Computed values

## CTiW (P3m1), 10 GPa
RPBE results
remark: without LO-TO splitting
highest phonon wavenumber at q = 0 (without LO–TO splitting): 693 cm⁻¹

## LiPdSn2 (Fm-3m)
MACE-MPA-0 (machine-learned potential) results
remark: without LO-TO splitting
highest phonon wavenumber at q = 0 (without LO–TO splitting): 226 cm⁻¹

## MgTe2Zn (P-4m2)
PBEsol results
remark: without LO-TO splitting
highest phonon wavenumber at q = 0 (without LO–TO splitting): 274 cm⁻¹

## K4CdP2 (R-3m)
SevenNet-l3i5 (machine-learned potential) results
remark: without LO-TO splitting
highest phonon wavenumber at q = 0 (without LO–TO splitting): 303 cm⁻¹
expt.: highest zone-centre phonon 355 cm⁻¹ (powder, far-infrared absorption)

## CdO4SnZn (Pmma)
PBE results
remark: without LO-TO splitting
highest phonon wavenumber at q = 0 (without LO–TO splitting): 647 cm⁻¹

## LiNa2CuS2 (P-6m2)
PET-OMat-S (machine-learned potential) results
remark: without LO-TO splitting
highest phonon wavenumber at q = 0 (without LO–TO splitting): 491 cm⁻¹

## CHf2Si (Pmmn)
MACE-MPA-0 (machine-learned potential) results
remark: without LO-TO splitting
highest phonon wavenumber at q = 0 (without LO–TO splitting): 567 cm⁻¹

## rock-salt scandium monoselenide (Fm-3m), +1.6% strain applied along the [111] axis
r2SCAN results
remark: without LO-TO splitting
highest phonon wavenumber at q = 0 (without LO–TO splitting): 236 cm⁻¹

## cubic NbO3Sr, -0.5% strain applied along the [110] axis
PBE results
remark: without LO-TO splitting
highest phonon wavenumber at q = 0 (without LO–TO splitting): 585 cm⁻¹

## MoP3TaTi (P3m1)
PET-OMat-S (machine-learned potential) results
remark: without LO-TO splitting
highest phonon wavenumber at q = 0 (without LO–TO splitting): 413 cm⁻¹

## CdFH3Mg (Amm2)
PBEsol results
remark: without LO-TO splitting
highest phonon wavenumber at q = 0 (without LO–TO splitting): 1420 cm⁻¹

## BaSrPd4As4 (C2/m)
PET-OMAD-S (machine-learned potential) results
remark: without LO-TO splitting
highest phonon wavenumber at q = 0 (without LO–TO splitting): 198 cm⁻¹